layered perovskite K2MgF4 | DFT-r2SCAN | incompressibility: 53 GPa
TiNiH3 (Cmcm, orthorhombic) | DFT-r2SCAN | net magnetic moment μ: 0.0 Bohr magnetons per atom
MgAl2SnN4 (I-42m, tetragonal) | DFT-r2SCAN | net magnetic moment μ: 0.0 Bohr magnetons per atom
NaPbF3 (R3c) | DFT-r2SCAN | D_calc: 6.04 g/cm3 | energy relative to competing phases: 19 meV per atom | crystal binding energy relative to isolated atoms: 4.00 eV atom⁻¹
ordered Ga0.5Al0.5Sb (I-42d, tetragonal) | r²SCAN+rVV10 | ΔH_f: -0.2 eV atom⁻¹
Fe2TiGa (Fm-3m), (111) surface | DFT-r2SCAN | surface formation energy: 1.9 J m⁻²
Co (Fm-3m) | DFT-r2SCAN | largest site-resolved magnetic moment: 1.95 μ_B | μ_0M_s: 1.98 T | magnitude of the spin polarization at the Fermi level: 59 % | magnetic energy difference ΔE = E_other − E_FM (lowest-energy other order): 267 meV per magnetic atom [experimental value: saturation magnetisation = 1.759 T (γ); Co (cubic close-packed (fcc), nanocrystalline, Fm-3m): ordered moment = 1.8 μB (film, 21.6 nm, for Co, 300 K, SQUID magnetometry)]
MgBeSi2P4 (I-4, tetragonal) | DFT-r2SCAN | ΔH_f: -0.4 eV atom⁻¹
CaSc2O (R-3m, rhombohedral) | DFT-r2SCAN | V/N: 20 Å3/atom
Zr2NiP2 (P63/mmc, hexagonal) | PBEsol+DMFT at 600 K with a fixed double counting, paramagnetic | computed paramagnetic-phase band gap from dynamical mean-field theory: 0.0 eV | correlation-induced mass enhancement calculated with DMFT: 1.03 | Sommerfeld constant per formula unit calculated within DMFT: 1.6 mJ/(mol K²) | largest instantaneous local magnetic moment along one axis from DMFT: 0.96 μ_B | largest long-time local moment (z component, paramagnetic DMFT): 0.03 μ_B
HfZn3Ga3 (R-3m, rhombohedral), (01-12) surface plane | DFT-r2SCAN | surface formation energy: 1.1 J m⁻²
Fe3GeSi2 (P6/mmm, hexagonal) | DFT-r2SCAN | largest site-resolved magnetic moment: 2.02 μ_B | μ_0M_s: 0.00 T | magnitude of the spin polarization at the Fermi level: 0.00 % | magnetic energy difference ΔE = E_other − E_FM (lowest-energy other order): -20.6 meV per magnetic atom